Computed values

Within DFT-HSE06, Ni3S (Cmcm, No. 63) (+4.5% biaxial strain in the (001) plane) is found to have a softest optical mode frequency at q = 0 (negative if unstable) of 74.08 cm-1.

MgCu2GeTe4 (I-42m, No. 121) (at 4 GPa) was studied in MS2, where its computed band gap equals 0.41 eV.

SnSi3 (Imm2, No. 44) (-0.8% uniaxial strain along [001]) was studied in DFT-PBEsol, where its V/N equals 23.1 A^3/atom.

Measurements on unstrained CaF2 (Fm-3m) find an exciton binding energy of 1 eV (single crystal, from exciton peak to conduction band bottom, spectra accuracy about 0.6 eV, X-ray emission/quantum yield spectra). Measurements on unstrained CaF2 (fluorspar, Fm-3m) find a refractive index of 1.434 (at 589 nm). fluorite calcium difluoride (+3% biaxial strain in the (110) plane) was studied in HSE06+BSE, where its exciton binding energy (lowest direct state) equals 1.328 eV, its optical gap (lowest bright exciton) equals 7.979 eV and its refractive index at 589 nm including excitonic effects equals 1.570.

Within DFT-HSE06, Ra2MgF6 (I4/mmm, No. 139) (on the lattice of Ba2MgF6) is found to have a computed direct band gap of 8.846 eV.

Zn2Al2Se3Te2 (P-3m1, No. 164) was studied in DD-r2SCANH, where its computed direct band gap equals 1.810 eV.

IrCu3Al2 (Cmmm, No. 65) was studied in DFT-PBEsol, where its bulk elastic modulus equals 167 GPa.

Within DFT-r2SCAN, PbF3 (Fm-3m, No. 225) is found to have a V/N of 22.7 A^3/atom.

TiSiC2 (P3m1) was studied in DFT-PBEsol, where its θD from the mean sound velocity equals 684.2 K.

Within DFT-r2SCAN, L12 TaRh3 (Pm-3m, No. 221) (+1.2% uniaxial strain along [001]) is found to have a softest optical mode frequency at q = 0 (negative if unstable) of 119.2 cm-1.

Rh2Ni2Mg3In (Fmmm) (-1.5% biaxial strain in the (100) plane) was studied in PET-MAD-S 1.6 (machine-learned potential), where its V/N equals 14.4 A^3/atom.

YIrP2 (I-4m2) was studied in optB88-vdW, where its V/N equals 18.5 A^3/atom.

Within HSE03, γ-MoC (P-6m2) (-1% biaxial strain in the (0001) plane) is found to have a density of electronic states g(E) within roughly 0.2 eV on either side of the Fermi level of 0.164 states/eV per atom, a mean Fermi speed of 6.234 10⁵ m/s, an E(ε) − E(0) of 5.702 meV per atom and an average in-plane normal stress (+ tensile, − compressive) of -9.193 GPa.

When unstrained TaNO (P21/c) is measured, the highest zone-centre phonon is 835 cm⁻¹ (powder, Raman at ambient conditions). Within DFT-PBEsol, TaNO (C2/m) (-3% uniaxial strain along [001]) (remark: without LO-TO splitting) is found to have a highest Γ-point phonon frequency of 954 cm-1.

Within WC, B4AlPSb4 (R3m, No. 160) is found to have a density of electronic states g(E) within roughly 0.2 eV on either side of the Fermi level of 0.161 states/eV per atom.

HfV4Mo3 (P4/mmm, No. 123) was studied in SCAN, where its density of electronic states g(E) within roughly 0.2 eV on either side of the Fermi level equals 1.133 states/eV per atom.